Calculated properties

At the PET-OMAD-S (machine-learned potential) level, rhombohedral antimony (under biaxial strain of +1.5% in the (10-10) plane) shows an atomic volume of 30.3 A^3/atom. When unstrained Sb (R-3m) is measured, the volume is 30.14 Å³/atom (diffraction).

According to DFT (PBEsol), ordered Sn0.5Ge0.25Si0.25 (P-4m2, tetragonal) (under biaxial strain of -1% in the (001) plane) has an atomic volume of 27.4 A^3/atom.

According to r2SCAN meta-GGA, Ga3Ti4 (P6/mmm, hexagonal) has an atomic volume of 15.6 A^3/atom.

At the optPBE-vdW level, PdPtAuTa (I-4m2, tetragonal) shows an atomic volume of 16.4 A^3/atom.